DFT results

Task: estimate the PBEsol result for Heusler LaAg2In.
Answer: electronic DOS in a window of about ±0.2 eV centered on the Fermi energy 0.392 states/eV per atom and average electron speed at the Fermi level 6.198 10⁵ m/s

Q: What does LDA give for ScTaB2 (#31) ([010] axis strained uniaxially by -0.75%)?
A: The electronic DOS in a window of about ±0.2 eV centered on the Fermi energy is 0.524 states/eV per atom.

Q: What does PBE give for PtSb (P63/mmc) (on the lattice of PtBi)?
A: The electronic DOS in a window of about ±0.2 eV centered on the Fermi energy is 0.535 states/eV per atom, the average electron speed at the Fermi level is 7.741 10⁵ m/s, the orientationally averaged unscreened plasma frequency is 6.446 eV, the basal-plane Drude plasma energy ħω_p is 6.700 eV, the c-axis Drude plasma frequency is 5.905 eV and the bulk resistivity × MFP, directional mean is 10.43 10⁻¹⁶ Ω m².

When unstrained LaCo5 (P6/mmm) is measured, the ordered moment is 1.6 μB (for Co, 293 K, time-of-flight neutron powder diffraction).
Task: estimate the LDA result for CaCu5-type LaCo5 (P6/mmm) (-2% biaxial strain in the (0001) plane).
Answer: electronic DOS in a window of about ±0.2 eV centered on the Fermi energy 1.691 states/eV per atom, DOS spin polarization near EF -75.28 % and largest local magnetic moment (spin contribution) 1.420 Bohr magnetons